Ga2SeS (R3m), sheet, 1 layer by r2SCAN+rVV10 (remark: doubtful) => electron affinity 3.56 eV
TiSn3S8 (R-3m), neutral S vacancy (next to 3 Sn), 24-atom cell, from the pure elements by DFT (PBEsol) => formation energy 1.12 eV
monoclinic SiGe2S6 (C2) by PET-OMAD-S+D3(BJ) (machine-learned potential) => volume 20.8 Å³ per atom
orthorhombic FeAs2 (iron diarsenide) (Pnnm), (100) surface plane, 15.8 Å film by SCAN (remark: doubtful: it includes the strain energy of another functional's geometry) => surface energy 2.37 J/m²
rhombohedral ordered In0.5GaAl0.5O3 (R3) by DFT-LDA (remark: doubtful: it includes the strain energy of another functional's geometry) => energy of mixing from Ga3AlO6 and In3AlO6 in the R3 structure 21.35 meV/atom
trigonal ordered In0.25Ga0.75Te0.25Se0.75 (P3m1) by r2SCAN+D3(BJ) => formation energy -0.56 eV per atom
monoclinic LiCoF4(010) slab (P21/c), 9.6 Å film by r2SCAN meta-GGA (remark: not the ground state) => ionization potential 8.40 eV
monoclinic Li2ScAg2(110) slab (C2/m), 6.9 Å film by DFT (PBE) => density of states within about 0.2 eV of the Fermi level 0.708 states/eV per atom
tetragonal Sr4Hf2ZrNbO12 (I4/mmm) by revPBE (remark: doubtful) => density of states within about 0.4 eV of the Fermi level 0.195 states/eV per atom
hexagonal antiperovskite LiBa3N, In_Li center, 1 in 6 by DFT-LDA => density of states within about 0.4 eV of the Fermi level 0.801 states/eV per atom
rhombohedral AlCu (R-3m), Fe_Al center, 1 in 16 by DFT (PBE) => substitution energy 0.24 eV
K2PtC2 (P-3m1) by vdW-DF-C09 => calculated band gap 1.01 eV
tetragonal Sc2Ga2YN5 (I-4m2) by DFT (PBEsol) => lattice constant a 3.377 Å, lattice constant c 23.94 Å, density 4.724 g/cm³, mean distance to the nearest neighbour 2.050 Å, mean distance from Sc to its 4 nearest neighbours 2.085 Å
CdAg5In2 (I4/mmm) by r2SCAN meta-GGA (remark: doubtful: the cell and its end members may not have kept one structure) => energy of mixing from Ag3In and Cd3In in the Pm-3m structure -6.221 meV/atom
rhombohedral B6P (boron subphosphide) (R-3m), V_P× center, 28-atom cell by PBE+D3(BJ) => net spin moment of the cell 1 μB, largest spin moment on one atom 0.323 μB
cotunnite (lead dichloride), (100) surface plane, 7.5 Å film by HSE06@PBE => calculated smallest direct gap 3.759 eV [experimental value: PbCl2 (Pnma): band gap 4.86 eV (probably a direct gap, at an unstated temperature, from optical spectra, on microcrystals embedded in NaCl)]